{"compound": "Fe2Co3Al", "space_group": "P4/mmm", "method": "PBE", "min. optical phonon freq. at Γ (imag. as negative) [cm-1]": 145.0}
{"compound": "Cd3ZnMgO5", "space_group": "Cm", "method": "PBE+D3(BJ)", "hole effective mass m_h* harmonically averaged over directions [mₑ]": 0.255}
{"compound": "V", "space_group": "Im-3m", "method": "r2SCAN", "cell volume per atom [Å3/atom]": 13.3, "expt.": "volume = 13.88 Å³/atom (diffraction)"}
{"compound": "In4CdZnO8", "space_group": "F-43m", "method": "MACE-MPA-0 (machine-learned potential)", "cell volume per atom [Å3/atom]": 13.9}
{"compound": "FeNi(11-20) surface", "space_group": "P-6m2", "system": "d_slab = 6.2 Å", "method": "PBEsol", "mean nearest-neighbor separation [Å]": 2.408, "vertical distance between the film's topmost and bottommost nuclei [Å]": 4.899, "shortest interatomic distance [Å]": 2.395}
{"compound": "ordered Hf0.5Zr0.5N(001) surface", "space_group": "I41/amd", "system": "d_slab = 4.6 Å", "method": "PBEsol", "density of electronic states g(E) within roughly 0.2 eV on either side of the Fermi level [states/eV per atom]": 0.502}
{"compound": "Zn3CdMg2O6", "space_group": "R3", "method": "PBE", "E_f [eV per atom]": -1.81}
{"compound": "Ge2Si", "space_group": "Pmn21", "system": "(100) surface, 4.0 Å film, hydrogen-capped", "method": "PBE", "film thickness t between the outermost non-hydrogen atom centers [Å]": 1.968, "smallest separation between two non-hydrogen atoms [Å]": 2.403}
{"compound": "ordered HgTe0.25S0.75", "space_group": "P-43m", "method": "PET-OMat-S (machine-learned potential)", "transverse elastic wave velocity in the polycrystal [km/s]": 1.424, "θ_D^el [K]": 154.4}
{"compound": "orthorhombic Cu2GeSe3", "method": "PBEsol", "density of electronic states g(E) within roughly 0.2 eV on either side of the Fermi level [states/eV per atom]": 0.150}
{"compound": "layered hexagonal AlN(11-20) surface", "system": "d_slab = 13.2 Å", "method": "HSE06@PBE", "electron affinity [eV]": 2.21, "expt.": "AlN (P63mc): electron affinity = 1.9 eV"}
{"compound": "GaTeCl", "space_group": "Pnnm", "method": "PBE+D3", "remark": "doubtful: it includes the strain energy of another functional's geometry", "E_f [eV per atom]": -0.77}
{"compound": "PdSe", "space_group": "P63/mmc", "method": "LDA", "remark": "doubtful: it includes the strain energy of another functional's geometry", "E_f [eV per atom]": -0.26}
{"compound": "rutile MgF2", "space_group": "P42/mnm", "system": "(001) surface, 6.0 Å film", "method": "HSE06@PBE", "ionization potential (IP) [eV]": 10.08}
{"compound": "bcc Fe(110) surface", "system": "d_slab = 4.0 Å", "method": "optB88-vdW", "net magnetization [μ_B/atom]": 2.64}
{"compound": "Al4Cu2Ni", "space_group": "R3m", "system": "neutral Ni_Al center (site 3 of 4), supercell size: 28 atoms, reference: pure elements", "method": "r2SCAN", "remark": "doubtful: it includes the strain energy of another functional's geometry", "defect formation enthalpy ΔH_f [eV]": -0.60}
{"compound": "MoSSe", "system": "Cl_Se center in a sheet, Cl doping level: 8.33%", "method": "LDA", "calculated maximum bandgap in the neighbourhood of the Fermi energy [eV]": 1.399, "calculated HOMO-LUMO gap [eV]": 0.000}
{"compound": "LiPd2Mn(110) surface", "space_group": "Fm-3m", "system": "d_slab = 6.4 Å", "method": "PBEsol", "mean nearest-neighbor separation [Å]": 2.555, "vertical distance between the film's topmost and bottommost nuclei [Å]": 4.894, "shortest interatomic distance [Å]": 2.497}
{"compound": "NbMoSe2S2", "space_group": "P-6m2", "method": "PBE+D3(BJ)", "density of electronic states g(E) within roughly 0.4 eV on either side of the Fermi level [states/eV per atom]": 0.394}
{"compound": "NbTaCN(010) surface", "space_group": "Cm", "system": "d_slab = 7.5 Å", "method": "r2SCAN", "calculated band-gap energy [eV]": 0.00}
{"compound": "TiMo(110) surface", "space_group": "Pm-3m", "system": "d_slab = 4.4 Å", "method": "PET-OMat-S (machine-learned potential)", "surface energy γ [J/m^2]": 1.97}
{"compound": "BiSb3Se6", "space_group": "R3m", "method": "SevenNet-l3i5+D3(BJ) (machine-learned potential)", "single-crystal elastic constant C44 [GPa]": 27.28, "VRH Poisson's ratio": 0.306}
{"compound": "Li2SiO3(110) surface", "space_group": "Cmc21", "system": "d_slab = 4.6 Å", "method": "PBE+D3(BJ)", "remark": "doubtful: it includes the strain energy of another functional's geometry", "surface energy γ [J/m^2]": 1.79}
{"compound": "cubic Li2S(110) surface", "system": "d_slab = 10.1 Å", "method": "r2SCAN", "calculated lowest direct bandgap [eV]": 3.967}
{"compound": "NbHf2AlO8", "space_group": "I-4", "method": "PBEsol", "cell volume per atom [Å3/atom]": 10.3}
{"compound": "BiTeCl", "space_group": "P63mc", "method": "PBE+D3(BJ)", "hole effective mass m_h* harmonically averaged over directions [mₑ]": 0.704}
{"compound": "Nb2HfCN2", "space_group": "Imm2", "method": "PET-OMat-S (machine-learned potential)", "Hill shear modulus [GPa]": 135.4, "Young's modulus (Voigt–Reuss–Hill average) [GPa]": 348.1}
{"compound": "2H-ZnS(10-10) surface", "system": "d_slab = 13.1 Å", "method": "optB86b-vdW", "remark": "doubtful: it includes the strain energy of another functional's geometry", "surface energy γ [J/m^2]": 0.60}
{"compound": "RuNi", "space_group": "P4/mmm", "method": "PBE", "cell volume per atom [Å3/atom]": 12.4}
{"compound": "Al4CuAu(110) surface", "space_group": "Cmme", "system": "d_slab = 11.0 Å", "method": "PBEsol", "mean nearest-neighbor separation [Å]": 2.522, "vertical distance between the film's topmost and bottommost nuclei [Å]": 9.383, "shortest interatomic distance [Å]": 2.431}
{"compound": "LaB5C", "space_group": "P4mm", "system": "(110) surface, 5.9 Å film", "method": "PBE", "ionization potential (IP) [eV]": 4.69}
{"compound": "Ni4PdCoFe2", "space_group": "Pmmm", "system": "neutral Va_Ni center (site 1 of 3), 32-atom simulation cell", "method": "PBEsol", "density of electronic states g(E) within roughly 0.4 eV on either side of the Fermi level [states/eV per atom]": 0.844, "spin polarization near the Fermi level [%]": -55.66, "net magnetic moment of the simulation cell (spin only) [μ_B]": 41.02, "maximum local spin moment [μ_B]": 2.881}